DFT results

Calculations on europium arsenate (EuAsO<sub>4</sub>) (Cmcm) with the Hubbard-I limit (on PBEsol, with multiplets scaled to measurement) yield a valence-band-to-4f charge-transfer energy of 3.2 eV and a Hubbard-I lanthanide valency of 3.

Calculations on NaEuO<sub>2</sub> (I4<sub>1</sub>/amd) with the Hubbard-I limit (on PBEsol, with multiplets scaled to measurement) yield a valence-band-to-4f charge-transfer energy of 3.2 eV and a Hubbard-I lanthanide valency of 3.